DFT results

Task: estimate the r2SCAN+rVV10 result for NbZr2C2 (Immm, #71).
Answer: calculated electronic band gap 0.00 eV

Q: What does r2SCAN+SOC give for NbTaInC (P-3m1, #164)?
A: The calculated electronic band gap is 0.00 eV.

Task: estimate the evGW@r2SCAN result for K3AlF6 (Fm-3m) (+1% biaxial strain in the (001) plane).
Answer: calculated electronic band gap 11.77 eV

Q: What does mBJ give for B3 magnesium telluride?
A: The calculated electronic band gap is 3.48 eV.
As measured, it has a band gap of 3.4 eV (zincblende, direct, low temperature).

Q: What does HSE06 give for Y3IrAl3SnGe (P-6, #174)?
A: The calculated electronic band gap is 0.00 eV.

Q: What does PBEsol+DMFT give for Cr4AgZnS8 (F-43m, #216)?
A: The calculated electronic band gap is 0.00 eV.

Task: estimate the r²SCAN result for BaV2PbO6 (P4/mmm, #123).
Answer: calculated electronic band gap 0.00 eV

Task: estimate the vdW-DF-C09 result for NiSi2P3 (Imm2, #44) (+3% axial strain in the [001] direction).
Answer: calculated electronic band gap 0.00 eV

Q: What does RS-DDH give for C6H14Cl2N2O2Zn (P-1, #2)?
A: The calculated electronic band gap is 7.65 eV.

Q: What does HSE06 give for C4H24Cl2N8NiO8Se4 (P-1, #2)?
A: The calculated electronic band gap is 4.09 eV.

Task: estimate the GGA-PBEsol result for La2NiCd4Ge2 (I4/mmm).
Answer: calculated electronic band gap 0.00 eV

Q: What does HSE06 give for MgPd5In2 (I4/mmm)?
A: The calculated electronic band gap is 0.00 eV.

Q: What does HSE06+D3(BJ) give for bismuth germanate (I4/mmm, #139) (+4.5% axial strain in the [110] direction)?
A: The calculated electronic band gap is 2.27 eV.
In experiments on unstrained Bi4Ge3O12 (eulytite, I-43d), the band gap is 4.1 eV (298 K, approximate).

Q: What does optB86b-vdW give for MnIr2Al3 (P4/mmm, #123) (ε_biax = -2.4% in the (110) plane)?
A: The calculated electronic band gap is 0.00 eV.

Q: What does GW (G₀W₀@HSE06) give for In2Ga3As5 (Imm2, #44) (ε_biax = +3% in the (001) plane)?
A: The calculated electronic band gap is 0.60 eV.
In the lab, Ga0.6In0.4As (alloy, F-43m) shows a band gap of 0.9 eV (polycrystal, direct, n-type, extrapolated to 0 K, optical absorption).

Q: What does PBEsol+D3(BJ) give for orthorhombic silicon disulfide (Ibam, #72) (+1% axial strain in the [001] direction)?
A: The calculated electronic band gap is 2.87 eV.

Task: estimate the rev-vdW-DF2 result for mercurous fluoride (I4/mmm, #139) (pressurized to 1.5 GPa) (remark: doubtful: two programs disagree under rev-vdW-DF2).
Answer: calculated electronic band gap 1.36 eV

Task: estimate the HISS result for ZrVS3Se (Pm, #6) (+0.75% axial strain in the [010] direction) (remark: doubtful: the run may have ended in a false, metastable or unconverged electronic or spin state).
Answer: calculated electronic band gap 0.00 eV

Q: What does rMGGAC give for A15 V3Ir (Pm-3n, #223) (applied [110]–[001] shear of +1.5%)?
A: The calculated electronic band gap is 0.00 eV.
As measured, unstrained V3Ir (A15, Pm-3n) has a band gap of 0 eV (a metal, no gap).

Task: estimate the evGW@r2SCAN result for RbBrCl2 (R-3m, #166) (ε_biax = -1% in the (0001) plane).
Answer: calculated electronic band gap 6.10 eV

Task: estimate the r2SCAN+SOC result for WGaBr6 (F-43m, #216).
Answer: calculated electronic band gap 0.00 eV

Task: estimate the PBEsol+DMFT result for titanium dinitride (Pnnm, #58) (same cell size and shape as RuN2).
Answer: calculated electronic band gap 0.00 eV

Task: estimate the HSE06 result for SrCaTe4 (P4/nbm, #125) (+0.8% axial strain in the [110] direction).
Answer: calculated electronic band gap 0.76 eV

Task: estimate the GW (G₀W₀@PBE) result for Mo2S2SeTe (P3m1, #156) (ε_biax = -3% in the (0001) plane).
Answer: calculated electronic band gap 1.14 eV

Task: estimate the HSE06 result for Sr3SiO (Pnma, #62) (ε_biax = +1.2% in the (001) plane).
Answer: calculated electronic band gap 0.86 eV
In experiments on Sr3SiO (Pnma), the optical gap is 0.84 eV (from a Tauc plot for a direct gap, at room temperature, by diffuse reflectance, on a pressed powder).

Task: estimate the GGA-PBEsol result for Fe3Si2 (R-3m, #166) (-2.25% biaxial strain in (0001), no Poisson relaxation).
Answer: calculated electronic band gap 0.00 eV

Task: estimate the r²SCAN result for CoAgNi5 (R3m, #160).
Answer: calculated electronic band gap 0.00 eV

Q: What does r²SCAN give for BaScCoO6 (P312, #149) (same cell size and shape as BaScIrO6)?
A: The calculated electronic band gap is 0.00 eV.

Task: estimate the MS-B86bl result for Mo3CoNi2Si3 (P3m1, #156) (same cell size and shape as Nb3CoNi2Si3).
Answer: calculated electronic band gap 0.00 eV

Task: estimate the r²SCAN result for CaCuAsF (P4/nmm, #129) (-1% axial strain in the [100] direction).
Answer: calculated electronic band gap 0.00 eV

Q: What does r²SCAN give for Ga4Se3S (P63mc, #186) (+1.2% axial strain in the [1-100] direction)?
A: The calculated electronic band gap is 1.46 eV.

Q: What does SOGGA give for IrCo3Ni (Imm2, #44) (ε_biax = +2% in the (010) plane)?
A: The calculated electronic band gap is 0.00 eV.